rhombohedral Al₄C₆V₃ in R-3m, No. 166 / OFR2 / density of states within about 0.4 eV of the Fermi level: 0.361 states/eV per atom
tetragonal IrMoO₉Ti in P4mm, No. 99 / LDA / density of states within about 0.4 eV of the Fermi level: 0.491 states/eV per atom / spin polarisation near the Fermi level: 5.56 % / largest spin moment on one atom: 0.376 μB
orthorhombic Ge₄Hf₃Sb₄Sc in Amm2, No. 38 / SOGGA / density of states within about 0.4 eV of the Fermi level: 0.426 states/eV per atom
HfTi4Te10 in P-3m1 / LDA / density of states within about 0.4 eV of the Fermi level: 0.527 states/eV per atom
tetragonal Hf₂Pd₁₂ScTi in I4/mmm, No. 139, uniaxial strain ∥ [100]: -1.5% / WC / density of states within about 0.4 eV of the Fermi level: 0.162 states/eV per atom
paramelaconite (Cu₄O₃), -1.6% (110) biaxial strain / PBEsol / density of states within about 0.4 eV of the Fermi level: 0.441 states/eV per atom / spin polarisation near the Fermi level: 2.90 % / largest spin moment on one atom: 0.254 μB [experimental value: Cu4O3 (I41/amd): ordered moment = 0.46 μB (for Cu, on Cu²⁺, the only magnetic site, by neutron diffraction, on a natural single crystal)]
monoclinic S₇Ta₃TeW in Pm, No. 6 / MS-B86bl / density of states within about 0.4 eV of the Fermi level: 0.530 states/eV per atom
LuFeSi in Pnma / r2SCAN / density of states within about 0.4 eV of the Fermi level: 0.960 states/eV per atom / shear modulus (Hill average): 65.04 GPa / Young's modulus (Hill average): 168.2 GPa / Poisson's ratio (Hill average): 0.293 / longitudinal speed of sound in a polycrystal: 4.906 km/s / transverse speed of sound in a polycrystal: 2.656 km/s
rhombohedral Co₆Fe₂NiSc₃ in R-3m, No. 166 / r2SCAN / density of states within about 0.4 eV of the Fermi level: 0.926 states/eV per atom / spin polarisation near the Fermi level: -60.15 % / largest spin moment on one atom: 2.730 μB
monoclinic Pt₂SrZn₃ in C2/m, No. 12 / OFR2 / density of states within about 0.4 eV of the Fermi level: 0.359 states/eV per atom
monoclinic C₅NbZr₅ in C2/m, No. 12, uniaxial strain ∥ [001]: -0.75% / r2SCAN+D3(BJ)-ATM / density of states within about 0.4 eV of the Fermi level: 0.313 states/eV per atom / energy relative to the unstrained cell: 0.879 meV/atom / uniaxial stress, positive in tension: -2.772 GPa
Hf2Nb3CrN6 in P3m1 / r2SCAN / density of states within about 0.4 eV of the Fermi level: 0.381 states/eV per atom / spin polarisation near the Fermi level: -0.74 % / largest spin moment on one atom: 2.510 μB
monoclinic B₄TaV₃ in Cm, No. 8, Cm-ordered / LDA / density of states within about 0.4 eV of the Fermi level: 0.322 states/eV per atom
trigonal Al₅GaN₅Sb in P3m1, No. 156 / rSCAN / density of states within about 0.4 eV of the Fermi level: 0.089 states/eV per atom
trigonal HfMn₃Zn₈ in P3m1, No. 156 / rev-vdW-DF2 / density of states within about 0.4 eV of the Fermi level: 0.659 states/eV per atom / spin polarisation near the Fermi level: -60.24 % / largest spin moment on one atom: 3.633 μB
trigonal Se₈Sn₃Ta in P3m1, No. 156 / r2SCAN+rVV10 (remark: doubtful: the average over energy may be far from the value at the Fermi level itself, and can even change the other way) / density of states within about 0.4 eV of the Fermi level: 0.210 states/eV per atom
orthorhombic BCo₂Fe in Pnma, No. 62, +1% biaxial strain parallel to (100), zero out-of-plane strain / r2SCAN / density of states within about 0.4 eV of the Fermi level: 0.678 states/eV per atom / spin polarisation near the Fermi level: -59.35 % / largest spin moment on one atom: 2.783 μB
orthorhombic Cu₂GeSe₃ in Fdd2, No. 43, 6 GPa / PBEsol / density of states within about 0.4 eV of the Fermi level: 0.119 states/eV per atom
rhombohedral CrNbTaTiW₄ in R-3m, No. 166, R-3m-ordered, unlike-pair fraction 0% / AM05 / density of states within about 0.4 eV of the Fermi level: 0.845 states/eV per atom
MgZnLa2In2 in C2/m / PBEsol (remark: doubtful: it relaxed to a cell whose proportions differ from the given one's by over 8%) / density of states within about 0.4 eV of the Fermi level: 0.904 states/eV per atom
orthorhombic Cu₂GaMnSe₄ in Aem2, No. 39 / PBEsol (remark: not the ground state) / density of states within about 0.4 eV of the Fermi level: 0.371 states/eV per atom / spin polarisation near the Fermi level: 51.80 % / largest spin moment on one atom: 3.914 μB / energy relative to the I-42m order: 8.592 meV/atom
triclinic Co₂Cu₂Ni in P-1, No. 2 / HSE06 / density of states within about 0.4 eV of the Fermi level: 0.292 states/eV per atom / spin polarisation near the Fermi level: -31.20 % / largest spin moment on one atom: 1.968 μB
triclinic ordered VPtS₃Te₀.₅Se₀.₅ in P1, No. 1 / r2SCAN+D3(BJ) / density of states within about 0.4 eV of the Fermi level: 0.247 states/eV per atom / spin polarisation near the Fermi level: 55.89 % / largest spin moment on one atom: 1.228 μB
rhombohedral ordered Ta₀.₂₅Nb₀.₇₅Fe₂ in R3m, No. 160, ferromagnetic configuration / PBEsol / density of states within about 0.4 eV of the Fermi level: 1.331 states/eV per atom / spin polarisation near the Fermi level: -5.56 % / largest spin moment on one atom: 1.064 μB